DFT results

Formula  Space group  Case  Method  Remark  Result  measured
PbBiVO5  No. 2  -1.5% uniaxial deformation along [001]  r²SCAN  -  b-axis length 7.116 Å; length of lattice vector c 7.075 Å; ρ_calc 7.029 g/cm^3; average nearest-neighbor distance 1.895 Å; shortest bond length from O to its first coordination sphere 1.698 Å; maximum distance from O to its first-shell neighbors 2.243 Å  PbBiVO5 (P-1): a = 5.609, b = 7.111, c = 7.298 Å (298 K, X-ray and neutron diffraction, on the paper's own axes)
GeO2 (germanium(IV) oxide)  No. 46  -  HSE06  doubtful: two programs disagree under PBEsol  b-axis length 8.474 Å  -